Computed values

Formula & Symmetry & Functional & Remark & Formation energy per atom [eV/atom] & experiment \\
\hline
Na2YLaTe4 & P2/m & MACE-MPA-0 (machine-learned potential) & - & -1.4 & - \\
Cs2NpBr6 & Fm-3m & MACE-MPA-0+D3(BJ) (machine-learned potential) & - & -1.8 & formation enthalpy = -1682 kJ/mol (298.15 K, selected value of the NEA critical review) \\
Ti3VC3 & Cmcm & PBEsol & - & -0.8 & - \\
Sn2SeTe & Cm & RPA@r2SCAN & - & -0.4 & - \\
ZrGeSi2O8 & P3 & r2SCAN+rVV10 & doubtful: it includes the strain energy of another functional's geometry & -2.8 & - \\
Zr4RuAu & P4/mmm & mBEEF & doubtful: it includes the strain energy of another functional's geometry & -0.5 & - \\
YBi & Pm-3m & SCAN & - & -0.8 & YBi (NaCl type, Fm-3m): formation enthalpy = -44 kcal/mol, or -0.954 eV/atom \\
Sc4AgNi2Hg & R-3m & r2SCAN & - & -0.4 & - \\
Lu2ScAuO6 & P-1 & SevenNet-0 (machine-learned potential) & - & -2.8 & - \\
Nb2VSnSe8 & P3m1 & PET-OMat-S (machine-learned potential) & doubtful: it includes the strain energy of another functional's geometry & -0.6 & - \\
Ca2MnO3Br & P4/nmm & rVV10 & not the ground state & -2.5 & - \\
La2TiZnAs2O2 & P-4m2 & PBEsol & - & -2.0 & - \\
Sn6Ge7Si3 & Pm & r2SCAN-L & doubtful: it includes the strain energy of another functional's geometry & 0.1 & - \\
Ga3AlNAs3 & P3m1 & PET-OMat-S (machine-learned potential) & - & -0.2 & - \\
AgNa2Cl3 & P-3m1 & HSE06 & - & -1.5 & - \\
HfZrIn6 & P4/mmm & PET-MAD-S 1.6 (machine-learned potential) & - & -0.3 & - \\
HfPd4Al3 & R-3m & PBEsol & - & -0.8 & - \\
KHgH3 & Pm-3m & PBEsol & - & 0.0 & - \\
Co5In2Ni & R3m & PBEsol & - & 0.4 & - \\
Sr2AgAuO4 & C2/m & MS2 & doubtful: it includes the strain energy of another functional's geometry & -1.5 & - \\
K2NaUBr6 & Fm-3m & SOGGA & doubtful: it includes the strain energy of another functional's geometry & -1.5 & - \\
Nb4MnRu & Pmma & PBEsol & - & -0.1 & - \\
SnCd2ZnSe4 & P1 & TM & doubtful: it includes the strain energy of another functional's geometry & -0.4 & - \\
TiVMo2O6 & R3 & r2SCAN & doubtful: the run may have ended in a false, metastable or unconverged electronic or spin state & -2.3 & - \\
La2YIn3S6 & C2/m & optB88-vdW & doubtful: it includes the strain energy of another functional's geometry & -1.7 & - \\
NbCr4Al3 & P4/mmm & MACE-MPA-0 (machine-learned potential) & - & 0.0 & - \\
V4AlGa & Cmmm & PET-OMat-S (machine-learned potential) & - & -0.2 & - \\
HfGeSi2O8 & P3 & rSCAN & doubtful: it includes the strain energy of another functional's geometry & -2.8 & - \\
Sr2ZrHfO6 & C2/m & r2SCAN & - & -3.6 & - \\
TaTiW2Mo2 & I4/mmm & LDA & - & -0.1 & - \\
W4GaGeC2 & P-6m2 & MACE-MPA-0 (machine-learned potential) & - & 0.1 & - \\
ScSiO & R-3m & HSE06 & doubtful: it includes the strain energy of another functional's geometry & -2.2 & - \\